{"compound": "full-Heusler Ni2HfSn", "space_group": "Fm-3m, no. 225", "method": "AM05", "longitudinal elastic wave velocity [km/s]": 4.62, "transverse sound velocity vt [km/s]": 2.19, "Debye characteristic temperature [K]": 294, "measured": "Debye temperature = 280 K (calorimetric, low-temperature specific heat)"}
{"compound": "IrSb3", "space_group": "Im-3", "method": "r²SCAN+rVV10", "longitudinal elastic wave velocity [km/s]": 4.72, "transverse sound velocity vt [km/s]": 2.75, "Debye characteristic temperature [K]": 309, "measured": "longitudinal speed of sound = 4675 m/s (skutterudite, 298 K, ultrasonic), transverse speed of sound = 2717 m/s (skutterudite, 298 K, ultrasonic), Debye temperature = 303 K (skutterudite)"}
{"compound": "La2 O6 S1", "space_group": "C2/c, no. 15", "method": "MS2", "longitudinal elastic wave velocity [km/s]": 5.47, "transverse sound velocity vt [km/s]": 2.71, "Debye characteristic temperature [K]": 377, "measured": "Debye temperature = 360 K (powder, calorimetric, common value for Y, La and Eu compounds, +/-50 K, heat-pulse calorimetry)"}
{"compound": "orthorhombic Sb2Se3", "space_group": "Pnma", "method": "PBEsol", "longitudinal elastic wave velocity [km/s]": 2.79, "transverse sound velocity vt [km/s]": 1.52, "Debye characteristic temperature [K]": 163, "measured": "Debye temperature = 240 K (80 K)"}